HSE predicts that AlSiSe (space group R-3m) (at the lattice parameters of AlSiS) has a calculated band gap Eg of 1.5 eV. AM05 predicts that Ti3Mg5 (space group Pmmm) (at the lattice parameters of Ti3In5) has a calculated band gap Eg of 0.0 eV. HSE06+D3(BJ) predicts that BiSbSTeSe (space group Cm) (+1% biaxial strain parallel to (100)) has a calculated band gap Eg of 0.6 eV. WC predicts that ordered Mg0.25Hg0.25Zn0.5O (space group P3m1) has a calculated band gap Eg of 0.0 eV. r2SCAN50 predicts that LiNaMoO4 (space group I-4) has a calculated band gap Eg of 9.4 eV. HSE gives Mg2Pd (space group P-3m1) a calculated band gap Eg of 0.0 eV. MS-PBEl predicts that Nb3In (space group Cmmm) has a calculated band gap Eg of 0.0 eV. As measured, Nb3In (Pm-3n) has a band gap of 0 eV (a metal, no gap). HSE predicts that ordered ZnS0.25Se0.5Te0.25 (space group Pmm2) ([100]–[010] shear strain: +2.4%) has a calculated band gap Eg of 2.0 eV. TPSSh predicts that BaAgSb (space group I41md) has a calculated band gap Eg of 0.6 eV. HISS gives Nb2BP (space group P63/mmc) a calculated band gap Eg of 0.0 eV. HSE gives tantalum nitride (space group I41md) a calculated band gap Eg of 1.0 eV. In the lab, TaN (ε, hexagonal B35) shows a band gap of 0 eV (a metal, no gap). HSE gives Fr3LaF6 (space group I4/m) a calculated band gap Eg of 7.0 eV. HSE predicts that MgHgZnSe3 (space group Cm) has a calculated band gap Eg of 1.7 eV. HSE gives NaCuHgSnSSe3 (space group P1) a calculated band gap Eg of 0.9 eV. r2SCAN+rVV10 gives PtAg (space group R-3m) (at the lattice parameters of PtPd) a calculated band gap Eg of 0.0 eV. GGA-PBEsol predicts that RhPdZnGe (space group P4mm) has a calculated band gap Eg of 0.0 eV.